First-principles data

## Lu$_3$CuO$_6$ [P$\bar{1}$]
r²SCAN+U, of the electrons alone, at long wavelengths results
birefringence: 0.613
refractive index: 2.464

## scheelite-type thorium germanate
r²SCAN, of the electrons alone, at long wavelengths results
birefringence: 0.001
refractive index: 2.027
observed: ThGeO4 (I41/amd): refractive index = 1.954 (at 589 nm, along c, polarizing microscope)

## BaSr$_4$O$_5$ [R$\bar{3}$m]
r²SCANh, of the electrons alone, at long wavelengths results
birefringence: 0.000
refractive index: 1.863

## Li$_3$La$_5$Ti$_6$Nb$_2$O$_{26}$ [P2]
r²SCANh, of the electrons alone, at long wavelengths results
birefringence: 0.093
refractive index: 2.172

## ZnGaPS [R3m]
HSEsol, of the electrons alone, at long wavelengths results
birefringence: 0.059
refractive index: 2.642

## Ca$_2$Nb$_2$O$_7$ (calcium pyroniobate) [P$\bar{3}$1m]
r²SCAN, of the electrons alone, at long wavelengths results
birefringence: 0.065
refractive index: 1.683
observed: Ca2Nb2O7 (P21): refractive index = 2.17 (single crystal, greatest principal value)

## gamma-CuMoO4 [P-1]
HSE06, on the structure from r²SCAN+U, of the electrons alone, at long wavelengths results
birefringence: 0.311
refractive index: 2.096

## Li2SiSe3 [Cmc21]
r²SCAN, of the electrons alone, at long wavelengths results
birefringence: 0.128
refractive index: 2.176

## Li$_4$Ta$_3$NbO$_{12}$ [R3]
HSE06, of the electrons alone, at long wavelengths results
birefringence: 0.015
refractive index: 2.094

## NaAgGa2O4 [I-4]
r²SCANh, of the electrons alone, at long wavelengths results
birefringence: 0.013
refractive index: 1.850

## Ba$_3$GeO$_4$ [Pmn2$_1$]
r²SCANh, of the electrons alone, at long wavelengths results
birefringence: 0.128
refractive index: 1.992

## Ba$_7$SrTi$_8$O$_{24}$ [I4mm]
HSE06, of the electrons alone, at long wavelengths results
birefringence: 0.108
refractive index: 2.215

## Sr$_2$SiO$_4$ (strontium orthosilicate) [Cmc2$_1$]
r²SCAN0, of the electrons alone, at long wavelengths results
birefringence: 0.053
refractive index: 1.828
observed: Sr2SiO4 (P21/c): refractive index = 1.732 (at 589 nm, middle principal value, immersion)

## Ba$_2$AsCl [I4$_1$/amd]
HSEsol, of the electrons alone, at long wavelengths results
birefringence: 0.065
refractive index: 2.434

## ZnSiAsP [I212121]
HSEsol, of the electrons alone, at long wavelengths results
birefringence: 0.021
refractive index: 3.102

## Sr$_2$Al$_6$O$_{11}$ [Pnnm]
PBE0, of the electrons alone, at long wavelengths results
birefringence: 0.007
refractive index: 1.679

## Ca$_7$W$_4$O$_{19}$ [C2/m]
r²SCANh, of the electrons alone, at long wavelengths results
birefringence: 0.076
refractive index: 2.048

## CaAs$_2$O$_6$ [P$\bar{3}$1m]
r²SCAN, of the electrons alone, at long wavelengths results
birefringence: 0.173
refractive index: 1.833
observed: refractive index = 1.635 (at 589 nm, greatest principal value)

## NiGe(BO$_3$)$_2$ [R$\bar{3}$]
HSE06, on the structure from r²SCAN+U, of the electrons alone, at long wavelengths results
birefringence: 0.101
refractive index: 1.860

## brownmillerite Sr$_2$Fe$_2$O$_5$ [Ima2]
HSE06, on the structure from r²SCAN+U+rVV10, of the electrons alone, at long wavelengths results
birefringence: 0.073
refractive index: 2.090

## CuAs$_2$O$_6$ [C2/m]
HSE06, on the structure from r²SCAN+U, of the electrons alone, at long wavelengths results
birefringence: 0.152
refractive index: 1.980

## MgHgSe$_2$ [I$\bar{4}$2d]
r²SCANh, of the electrons alone, at long wavelengths results
birefringence: 0.020
refractive index: 2.476

## MgAgAs-type TiPtGe
HSEsol, of the electrons alone, at long wavelengths results
birefringence: 0.000
refractive index: 3.957

## Al$_5$Sb$_3$Te$_3$ [Pmm2]
r²SCAN, of the electrons alone, at long wavelengths results
birefringence: 0.012
refractive index: 2.904